Calculated properties

* tantalum diboride (TaB2) in P6_3/mmc: SevenNet-0 (machine-learned potential) G_VRH 128.1 GPa, aggregate Young's modulus Y (VRH) 335.7 GPa, C11 478.3 GPa, C12 180.5 GPa, C13 192.7 GPa, C33 580.0 GPa; vs experiment: TaB2 (P6/mmm): shear modulus = 228 GPa (powder), Young's modulus = 551 GPa (powder)
* Nb2Mo3 in I4/mmm: PET-MAD-S 1.6 (machine-learned potential) G_VRH 64.86 GPa, aggregate Young's modulus Y (VRH) 170.2 GPa, C11 272.1 GPa, C12 93.76 GPa, C13 90.64 GPa, C33 265.6 GPa
* HgTe in F-43m: DFT (PBE) (remark: doubtful) G_VRH 12.39 GPa, aggregate Young's modulus Y (VRH) 33.20 GPa, C11 43.68 GPa, C12 29.85 GPa, C44 18.31 GPa, Voigt-Reuss-Hill Poisson ratio ν_VRH 0.339; vs experiment: shear modulus = 14.6 GPa (290 K, Hill average from single-crystal stiffnesses), Young's modulus = 39.4 GPa (290 K, Hill average from single-crystal stiffnesses), C11 = 54.8 GPa (zincblende, 290 K), C12 = 38.1 GPa (zincblende, 290 K), C44 = 20.4 GPa (single crystal, 290 K), Poisson's ratio = 0.344 (isotropic average of measured elastic constants)
* Hg3SSe2 in I-4m2: Stillinger-Weber (force field) G_VRH 20.38 GPa, aggregate Young's modulus Y (VRH) 54.59 GPa, C11 86.47 GPa, C12 37.09 GPa, C13 46.37 GPa, C33 76.80 GPa